DFT results

Calculations on Ni4MgGe (P-6m2, #187) (at 10 gigapascals) with PBE yield a calculated band gap of 0.00 eV.

With rigid-ion Morse (force field), we obtain for BaSr2O3 (P-3m1, #164) (17% unlike-species pairs, P3m1 ordering) a volume of 18.2 Å³/atom.

Experiment gives unstrained SiC (P3m1) a = 3.08, c = 35.277 Å (diffraction). Experiment gives unstrained SiC (α, P63mc) a density of 3.2 g/cm³ (ceramic, sintered). With PBEsol, we obtain for 14H-silicon carbide (P3m1, #156) (-1.6% [11-20] uniaxial strain) a lattice constant a of 3.077 Å, a lattice constant c of 35.31 Å, a density of 3.253 g/cm³, a mean distance to the nearest neighbour of 1.874 Å, a shortest distance from Si to its first shell of neighbours of 1.874 Å and a longest distance from Si to its first shell of neighbours of 1.893 Å.

Calculations on AgNiAl2 (R3m) with EAM (force field) (remark: doubtful: it relaxed to a cell whose proportions differ from the given one's by over 8%) yield an elastic constant C44 of 32.54 GPa, a Poisson's ratio (Hill average) of 0.348, a longitudinal speed of sound in a polycrystal of 5.127 km/s, a transverse speed of sound in a polycrystal of 2.475 km/s and an elastic Debye temperature of 332.2 K.